Simulation summary

[PET-OMat-S (machine-learned potential)] Sr2CaO3 in P-3m1, -0.5% biaxial strain in the (0001) plane: volume = 16.3 Å^3/atom
[HSE] rhombohedral Mg₂HgZn₂O₅ in R3m, rhombohedral: volume = 12.8 Å^3/atom
[r²SCAN] cubic TiNb₂ in Fd-3m, cubic: volume = 18.6 Å^3/atom
[GGA-PBEsol] tetragonal Zr₂AgCu in P4/mmm, tetragonal: volume = 17.7 Å^3/atom
[MACE-MPA-0 (machine-learned potential)] hexagonal CaPtGe in P6₃/mmc, hexagonal: volume = 21.3 Å^3/atom [experimental value: CaPtGe (Pnma): volume 19.59 Å³/atom (diffraction)]
[SevenNet-l3i5 (machine-learned potential)] cubic BeCd₃Te₄ in P-43m, cubic: volume = 32.8 Å^3/atom
[AM05] Sn4CGe3 in P-4m2: volume = 25.2 Å^3/atom
[r²SCAN] InAlPAs in Pmm2, +2% biaxial strain in the (001) plane: volume = 24.6 Å^3/atom
[MACE-MPA-0 (machine-learned potential)] rhombohedral CaCrF₆ in R-3m, rhombohedral: volume = 12.6 Å^3/atom [experimental value: CaCrF6 (R-3): volume 14.54 Å³/atom (diffraction)]
[PET-MAD-S 1.6 (machine-learned potential)] FeRu3Ga12 in Amm2, +1.2% biaxial strain in the (001) plane: volume = 17.4 Å^3/atom
[AM05] gamma-tellurium(IV) oxide, -3.6% [100] uniaxial strain: volume = 15.3 Å^3/atom [experimental value: unstrained TeO2 (P212121): volume 15.23 Å³/atom (diffraction)]
[PET-MAD-S 1.6 (machine-learned potential)] orthorhombic Ta₂Al₃In in Fmmm, orthorhombic: volume = 21.7 Å^3/atom
[MS-B86bl] tetragonal BaIrGe₃ in I4mm, tetragonal: volume = 21.1 Å^3/atom
[r²SCAN] trigonal TiCo₂ZnGe₂ in P-3m1, trigonal: volume = 13.3 Å^3/atom
[GGA-PBEsol] Ca2CuO3 in Immm, +1% biaxial strain in the (100) plane: volume = 12.4 Å^3/atom [experimental value: unstrained Ca2CuO3 (Immm): volume 12.56 Å³/atom (diffraction)]
[r²SCAN] CdAl2O4 in P-42m: volume = 13.1 Å^3/atom
[PET-MAD-S 1.6 (machine-learned potential)] trigonal InAlSb₂ in P3m1, trigonal, +1.5% equibiaxial strain in (11-20): volume = 32.7 Å^3/atom
[r2SCAN+D3(BJ)] triclinic Sr₄MgZnAl₂In₄ in P1, triclinic: volume = 27.3 Å^3/atom
[r²SCAN] rhombohedral Pb₆ZnS₂Se₅ in R3m, rhombohedral: volume = 34.6 Å^3/atom
[PET-MAD-S 1.6 (machine-learned potential)] tetragonal Sr₄Se₃Te in I4/mmm, tetragonal: volume = 32.5 Å^3/atom
[vdW-DF-cx] Ga4SeSTe4 in P1: volume = 29.4 Å^3/atom
[LDA] wurtzite-kesterite Ag₂ZnSiS₄, +1.5% equibiaxial strain in (010): volume = 19.9 Å^3/atom
[r2SCAN+D3(BJ)+SOC] Cs2LiWF6 in Fm-3m: volume = 15.8 Å^3/atom
[HSE] cubic MgLiCuZn in F-43m, cubic: volume = 15.5 Å^3/atom
[GGA-PBEsol] CsZn4BiAs2 in P4/mmm, at 2 GPa: volume = 23.2 Å^3/atom
[GGA-PBEsol] tetragonal AgSc₂AsSe₂ in I-4m2, tetragonal, +2% [100] uniaxial strain: volume = 26.8 Å^3/atom
[AM05] ZrTe in P-6m2: volume = 23.2 Å^3/atom [experimental value: volume 23.63 Å³/atom (diffraction)]
[GGA-PBEsol] Ga5AgS8 in F-43m: volume = 19.0 Å^3/atom
[MS2] tetragonal NaLiSrSiO₄ in I-4, tetragonal: volume = 11.9 Å^3/atom
[GGA-PBEsol] monoclinic CaBiS₃ in C2/m, monoclinic: volume = 26.3 Å^3/atom
[r²SCAN] trigonal InAl₂NAs₂ in P3m1, trigonal, -3% equibiaxial strain in (0001): volume = 19.2 Å^3/atom
[r²SCAN] La3Zn in P4/mmm: volume = 31.8 Å^3/atom